First-principles data

With r2SCAN+D3(BJ), we obtain for Nb_Mo in 2H-MoSSe (on 1 of 8 sublattice sites) a lattice parameter along the a axis of 3.262 Å, a c lattice constant of 12.49 Å, a ⟨d⟩ from the doped site to its 6 NNs of 2.496 Å and a relative change in volume per atom of 0.476 %.
With DFT-PBEsol, we obtain for F_O (next to 1 Ti) in Ba2ZrTiO6 (barium zirconium titanium oxide) (P4mm) (on 1 of 24 sublattice sites) a lattice parameter along the a axis of 5.740 Å, a c lattice constant of 4.150 Å, a mean dopant–nearest-neighbour distance of 2.234 Å and a relative change in volume per atom of -0.067 %.
As measured, RbAuS (Cmcm) has a volume of 29.63 Å³/atom (diffraction). With DFT-PBEsol, we obtain for RbAuS (rubidium gold sulfide) (Cmcm) a volume of 29.4 Å³ per atom.
Measurements on Bi2Te3 (R-3m) find an electron affinity of 5.2 eV. With HSE06@PBE, we obtain for a sheet of Bi2Te3 (R-3m) (2 layers) an electron affinity χ of 4.25 eV.
In the lab, Y3NbO7 (Fm-3m) shows a Young's modulus of 236 GPa. Calculations on Y3NbO7 (yttrium niobium oxide) (Cmcm) with MACE-MPA-0+D3(BJ) (machine-learned potential) yield a polycrystalline shear modulus in the Voigt-Reuss-Hill approximation of 86.69 GPa, a Young's modulus E in the Hill approximation of 221.4 GPa, a highest zone-center phonon frequency of the computed cell of 813.2 1/cm, a ν_VRH of 0.277, a polycrystalline P-wave velocity of 7.268 km s⁻¹ and an aggregate shear-wave velocity VS of 4.035 km s⁻¹.
With DFT-PBEsol, we obtain for Pb_Ga in Li2AuGa intermetallic (F-43m) (dopant: Pb, 25%) a lattice parameter along the a axis of 6.284 Å, a ⟨d⟩ from the doped site to its 8 NNs of 2.856 Å and a relative change in volume per atom of 5.495 %.
With MACE-MPA-0 (machine-learned potential), we obtain for the (11-20) surface of CuInO2 (P3m1) (7.0 Å film) an E_surf of 0.54 J/m^2.
With DFT-r2SCAN, we obtain for Cd_Zn in Mg2ZnO3 (magnesium zinc oxide) (P-3m1) (on 1 of 6 sublattice sites) a substitution energy of 1.12 eV.
With DFT (LDA), we obtain for HfTeS2 (P21/m) a DOS within ~0.2 eV of EF of 0.082 states/eV per atom.
Calculations on the (001) surface of rock-salt CsCl (Fm-3m) (10.3 Å film) with DFT-PBEsol yield a mean nearest-neighbor separation of 3.413 Å, an extent of the slab's atomic coordinates along the surface normal of 6.831 Å and a minimum distance between any two atoms of 3.411 Å.
With DFT-PBE, we obtain for a neutral Cu-on-Al antisite in Hf2CuAl3 (R-3m) (24-atom cell) a DOS within ~0.4 eV of EF of 0.758 states/eV per atom.
Calculations on the (100) surface of ZrTiGe2Si2 (C2) (6.5 Å film) with DFT (LDA) yield a DOS within ~0.2 eV of EF of 0.567 states/eV per atom.
Calculations on Cs2ClBr (R-3m) with DFT-PBEsol (remark: doubtful) yield a directionally averaged hole effective mass (harmonic mean) of 2.250 mₑ.
Calculations on ordered Ge0.8Sn0.1Si0.1 (Cm) with DFT-PBE yield a formation energy from the elements of 0.03 eV per atom.
With DFT-PBE, we obtain for the (001) surface of monoclinic GaAlO3 (C2/m) (5.6 Å film) an electron affinity χ of 4.68 eV.
Calculations on Cs2PbGeI6 (P4/m) with revPBE+D3(BJ) (remark: doubtful: the cell and its end members may not have kept one structure) yield an enthalpy of mixing ΔH_mix from the P4/mbm end members CsPbI3 and CsGeI3 of 8.919 meV/atom.
With DFT (LDA), we obtain for a slab model of the (100) surface of CoNiSi4 (cobalt nickel silicide) (film thickness ~8 Å, {110}-oriented with respect to the parent cubic axes, Ru in place of the outermost Co) a work function of 5.07 eV.
With PBE+D3(BJ), we obtain for an isolated sheet of ordered GaTe0.5Se0.5 (P-3m1) (1 layer thick) a mean nearest-neighbor separation of 2.519 Å, a thickness between the outermost atoms of 4.919 Å and a lattice parameter along the a axis of 3.933 Å.
Calculations on Ta2Nb2C3 (R3m) with DFT-PBEsol yield a DOS within ~0.4 eV of EF of 0.360 states/eV per atom.
When ZrSi2 (Cmcm) is measured, the work function is 3.95 eV. Calculations on the (001) facet of ZrSi2 (zirconium disilicide) (Cmcm) (5.5-Å-thick slab) with DFT-PBE yield a work function of 4.34 eV.
Calculations on V_Al^0 in CsCl-type cobalt aluminide (supercell size: 32 atoms, chemical potential limit: Al-rich) with SevenNet-0 (machine-learned potential) yield a formation enthalpy of 3.34 eV.
Calculations on the (110) surface of zinc-blende SiGe (F-43m) (11.8 Å film, hydrogen-capped) with DFT-r2SCAN yield a valence band maximum below the vacuum level of 4.59 eV.
Calculations on the (001) facet of CsI3 (cesium triiodide) (Pnma) (10.5-Å-thick slab) with DFT-PBE yield a valence band maximum below the vacuum level of 6.04 eV.
Calculations on the (110) facet of Fe2CoNi intermetallic (P4/mmm) (8.2-Å-thick slab) with DFT (LDA) yield a DOS within ~0.2 eV of EF of 0.939 states/eV per atom and a maximum local spin moment of 2.847 μ_B.